Calculated properties

We ran PBEsol on Ca2BiCl in P3m1 and found that its CBM effective mass is 0.23 m₀.
When a two-dimensional structure of tantalum diselenide is calculated with PBE, the mean nearest-neighbor separation is 2.614 angstrom, the vertical distance between the top and bottom atoms is 3.354 angstrom, the cell parameter a is 3.473 angstrom and the mean bond length between the Se site and its 3 nearest neighbours is 2.614 angstrom.
When antiperovskite Sc3InN in Pm-3m (+0.5% biaxial strain in the (001) plane) is calculated with PBE, the density of states within about 0.2 eV of the Fermi energy is 0.500 states/eV per atom, the ΔE vs. the undeformed cell is 0.653 meV/atom and the mean in-plane normal stress in the tension-positive convention is 1.152 GPa.
We ran r2SCAN on GaSBr in Pmmn (same cell size and shape as CrSBr) and found that its computed Eg^dir is 1.422 eV.
When zirconium silicate in Cmmm is calculated with GW (G0W0@PBE), the computed bandgap is 3.13 eV. Experimentally, ZrSiO4 (I41/amd) has a band gap of 7.1 eV (estimate from synchrotron-excited luminescence spectra).
When hafnium oxide in P4_2/nmc (under uniaxial strain of -1% in the [001] direction) is calculated with HSE06@PBE, the computed bandgap is 6.43 eV. In experiments on unstrained HfO2 (phase not stated), the band gap is 5.5 eV (approximate).
When NbGeC2 in P6_3mc (under an applied pressure of 6 GPa) is calculated with PET-OMAD-S (machine-learned potential), the V/N is 12.7 A^3/atom.
When rhombohedral BaTiO3 in R3m is calculated with rigid-ion Morse (force field) (remark: doubtful), the K0 is 163 GPa. Experimentally, BaTiO3 (R3m) has a bulk modulus of 124 GPa (rhombohedral perovskite, 175 K, high-pressure neutron powder diffraction).
We ran r2SCAN on hexagonal perovskite rubidium nickel chloride (under biaxial strain of -0.75% in the (0001) plane) and found that its largest local spin magnetic moment μ_spin is 1.596 μB, its ΔE vs. the undeformed cell is 0.425 meV/atom and its mean in-plane normal stress in the tension-positive convention is -0.378 GPa. Measurements on unstrained RbNiCl3 (P63/mmc) find an ordered moment of 1.3 μB (for Ni, extrapolated to 0 K, neutron diffraction).
We ran PBE on HgSnSTe in R3m and found that its density of states within about 0.2 eV of the Fermi energy is 0.412 states/eV per atom and its ⟨vF⟩ is 6.356 10⁵ m/s.
When defect chalcopyrite HgAl2S4 is calculated with PET-OMat-S (machine-learned potential), the V/N is 23.4 A^3/atom. Experimentally, it has a volume of 22.07 Å³/atom (diffraction).
We ran PBE on In3GaSbAs3 in Pm (under biaxial strain of -2.25% in the (001) plane) and found that its cell parameter a is 7.023 angstrom, its unit-cell parameter b is 4.264 angstrom, its unit-cell parameter c is 7.715 angstrom, its volumetric mass density is 5.467 g/cm³, its mean nearest-neighbor separation is 2.601 angstrom and its d_min(As–first shell) is 2.497 angstrom.